Calculated properties

According to PBE, a two-dimensional (2D) nanosheet of ordered Sn₀.₅Si₀.₅STe₀.₂₅Se₀.₇₅ has an energy of mixing from SnSiS2Se2 and SnSiS2Te2 as such sheets of 7.248 meV/atom.

At the HSE06@PBE level, a (100)-oriented surface of orthorhombic Rb₂S₃ (dirubidium trisulfide) (Cmc2₁) (3.7 Å film) shows an ionization energy of 5.24 eV.

According to WC, an orthorhombic ordered Sn₀.₅Ge₀.₅O₂(100) slab (Cmmm) (6.5 Å film) has an electron affinity of 7.19 eV.

At the LDA level, a two-dimensional (2D) nanosheet of 4H-stannic sulfide (1 layer) shows an electron affinity of 5.53 eV. Experiment gives SnS2 (P-3m1) an electron affinity of 4.16 eV (single crystal, 300 K, slight surface contamination, possible band bending, XPS and IPES).

According to PBE, substitutional germanium on the aluminum site (Ge_Al) (site 1 of 2) in rhombohedral Ga₂AlN₃ (R3) (1 in 4) has a calculated widest gap near the Fermi level of 1.937 eV and a calculated gap between filled and empty levels of 0.000 eV. Measurements on Ga2AlN3 (alloy, P63mc) find a band gap of 4.09 eV (film, photoluminescence peak).

According to PBE, Sn3CSi12 (P3m1) has a density of states within about 0.4 eV of the Fermi level of 0.147 states/eV per atom.

According to PBEsol, a cubic VFe(110) slab (Pm3̄m) (6.0 Å film) has a surface energy of 2.70 J/m².

According to LAK, 2H-barium manganese trioxide (P6₃/mmc) (remark: doubtful: it includes the strain energy of another functional's geometry) has a formation energy of -2.63 eV per atom.